{"formula": "orthorhombic InScCu2", "sg": "Immm, orthorhombic", "xc": "DFT-r2SCAN", "mean atomic volume [A^3/atom]": 16, "experiment": "InScCu2 (Fm-3m): volume 16.09 Å³/atom (diffraction)"}
{"formula": "tetragonal In4BP4As", "sg": "I-4m2, tetragonal", "case": "at 1 GPa", "xc": "PET-OMAD-S (machine-learned potential)", "mean atomic volume [A^3/atom]": 22}
{"formula": "rhombohedral BeCd2ZnTe4", "sg": "R3m, rhombohedral", "case": "+1% biaxial strain in the (0001) plane", "xc": "DFT-r2SCAN", "mean atomic volume [A^3/atom]": 31}
{"formula": "Ta7Al", "sg": "Cmmm", "xc": "N12", "mean atomic volume [A^3/atom]": 17}
{"formula": "RuCuBi2O6", "sg": "R3", "case": "at 4 GPa", "xc": "DFT-HSE06", "remark": "not the ground state; doubtful", "mean atomic volume [A^3/atom]": 13}
{"formula": "rhombohedral Sc2InC", "sg": "R-3m, rhombohedral", "xc": "DFT-PBEsol", "mean atomic volume [A^3/atom]": 18}
{"formula": "trigonal Li2LaAgI6", "sg": "P-3m1, trigonal", "xc": "vdW-DF3-opt1", "mean atomic volume [A^3/atom]": 50}
{"formula": "trigonal Sr2SnSe3", "sg": "P-3m1, trigonal", "xc": "vdW-DF3-opt1", "mean atomic volume [A^3/atom]": 29}
{"formula": "hexagonal TaN", "sg": "P63/mmc, hexagonal", "xc": "DFT-PBEsol", "mean atomic volume [A^3/atom]": 11, "experiment": "volume 9.89 Å³/atom (diffraction)"}
{"formula": "orthorhombic SiPb", "sg": "Iba2, orthorhombic", "xc": "DFT-PBEsol", "mean atomic volume [A^3/atom]": 27}
{"formula": "tetragonal BaSb2O6", "sg": "P4/mmm, tetragonal", "case": "-2% biaxial strain in the (001) plane", "xc": "vdW-DF-C09", "mean atomic volume [A^3/atom]": 15, "experiment": "unstrained BaSb2O6 (P-31m): volume 15.59 Å³/atom (294 K, diffraction)"}
{"formula": "rhombohedral Hf3S", "sg": "R-3c, rhombohedral", "xc": "DFT-r2SCAN", "mean atomic volume [A^3/atom]": 21}
{"formula": "tetragonal In5As4Sb", "sg": "I-4, tetragonal", "xc": "PBEsol+D3(BJ)", "mean atomic volume [A^3/atom]": 29}
{"formula": "rhombohedral MgTl2Se4", "sg": "R-3m, rhombohedral", "xc": "PET-OMAD-S+D3(BJ) (machine-learned potential)", "mean atomic volume [A^3/atom]": 27}
{"formula": "tetragonal SrTa2O6", "sg": "P4/mmm, tetragonal", "xc": "PET-OMat-S (machine-learned potential)", "mean atomic volume [A^3/atom]": 14, "experiment": "SrTa2O6 (Pnma): volume 13.12 Å³/atom (diffraction)"}
{"formula": "orthorhombic SbNbO4", "sg": "Cmc21, orthorhombic", "case": "+0.8% biaxial strain in the (001) plane", "xc": "PET-MAD-S 1.6+D3(BJ) (machine-learned potential)", "mean atomic volume [A^3/atom]": 14, "experiment": "unstrained SbNbO4 (Pna21): volume 13.47 Å³/atom (diffraction)"}
{"formula": "orthorhombic Hf3NiIr2Cu3Al3", "sg": "Imm2, orthorhombic", "xc": "DFT-r2SCAN", "mean atomic volume [A^3/atom]": 15}
{"formula": "monoclinic MgCuInTe2S", "sg": "Cm, monoclinic", "xc": "DFT-PBEsol", "mean atomic volume [A^3/atom]": 27}
{"formula": "tetragonal Mg4RhNi", "sg": "P4/mmm, tetragonal", "xc": "DFT-r2SCAN", "mean atomic volume [A^3/atom]": 17}
{"formula": "orthorhombic MnPdPt2O6", "sg": "Cmmm, orthorhombic", "xc": "DFT-HSE06", "remark": "not the ground state", "mean atomic volume [A^3/atom]": 11}
{"formula": "trigonal Hf2VSe4Te2", "sg": "P3m1, trigonal", "xc": "rVV10", "mean atomic volume [A^3/atom]": 26}
{"formula": "orthorhombic Hf3Ti2In", "sg": "Cmmm, orthorhombic", "case": "at 1.5 GPa", "xc": "r²SCAN+D3(BJ)", "mean atomic volume [A^3/atom]": 20}
{"formula": "tetragonal ScNbMoGa", "sg": "P4mm, tetragonal", "case": "+0.5% biaxial strain in the (110) plane", "xc": "r²SCAN+rVV10", "mean atomic volume [A^3/atom]": 18}
{"formula": "NaGaGeSeS3", "sg": "P1", "xc": "DFT-HSE06", "mean atomic volume [A^3/atom]": 25}
{"formula": "In4SbBi3", "sg": "P-43m", "xc": "PET-OMAD-S (machine-learned potential)", "mean atomic volume [A^3/atom]": 37}
{"formula": "tetragonal LaAg2Al2", "sg": "I4/mmm, tetragonal", "case": "at 1.5 GPa", "xc": "PET-OMAD-S (machine-learned potential)", "remark": "doubtful: it relaxed to a cell whose proportions differ from the given one's by over 8%", "mean atomic volume [A^3/atom]": 20}
{"formula": "monoclinic CaTlSbBr2Cl4", "sg": "C2, monoclinic", "xc": "PET-MAD-S 1.6 (machine-learned potential)", "mean atomic volume [A^3/atom]": 34}
{"formula": "orthorhombic Sr2Au2ZnSi5", "sg": "Amm2, orthorhombic", "case": "+1% uniaxial strain along [100]", "xc": "DFT-r2SCAN", "mean atomic volume [A^3/atom]": 20}
{"formula": "Mg3CdZn4S8", "sg": "P3m1", "xc": "DFT-PBEsol", "mean atomic volume [A^3/atom]": 21}
{"formula": "tetragonal Ca4AsSbO", "sg": "I4mm, tetragonal", "xc": "DFT-HSE06", "mean atomic volume [A^3/atom]": 24}
{"formula": "trigonal KRuF6", "sg": "P312, trigonal", "xc": "DFT-PBEsol", "mean atomic volume [A^3/atom]": 19}
{"formula": "trigonal Y3PBi2", "sg": "P-3m1, trigonal", "xc": "MS-PBEl", "mean atomic volume [A^3/atom]": 28}